Simulation summary

compound & space group & system & functional & result & expt. \\
\hline
Li$_{2}$FeMn$_{3}$O$_{8}$ & R$\bar{3}$m, #166 & - & PBE+U & largest spin moment on one atom 4.320 μB & - \\
PdNiGeSi & Pmm2 & - & DFT-PBE & longest distance from Pd to its first shell of neighbours 2.861 Å & - \\
KRbCu$_{2}$F$_{6}$ & Fm$\bar{3}$m, #225 & - & DFT-PBE & bulk modulus 71 GPa & - \\
SrMgTi$_{2}$O$_{6}$ & I4mm, #107 & - & DFT-r2SCAN & theoretical band gap 3.02 eV & - \\
SnSi$_{3}$O$_{8}$ & P2/m, #10 & +1.8% [010]/[100] shear strain & DFT-PBEsol & theoretical smallest direct gap 2.978 eV & - \\
MgInAlO$_{4}$ & R3m, #160 & - & DFT-PBEsol & hole mass (harmonic mean over directions) 2.477 m_e; shear modulus (Hill average) 66.67 GPa; Young's modulus (Hill average) 175.6 GPa; elastic constant C11 245.5 GPa; elastic constant C12 125.3 GPa & - \\
CoMoSi$_{4}$ & Cmmm, #65 & - & DFT-r2SCAN & density of states within about 0.2 eV of the Fermi level 0.396 states/eV per atom; spin polarisation near the Fermi level -11.31 %; largest spin moment on one atom 1.453 μB & - \\
B1 GaN & - & - & DFT-PBE & transverse speed of sound in a polycrystal 4.422 km/s; elastic Debye temperature 682.2 K & GaN (P63mc): transverse speed of sound = 4.44 km/s (from the single-crystal elastic constants); GaN (wurtzite, P63mc): Debye temperature = 600 K \\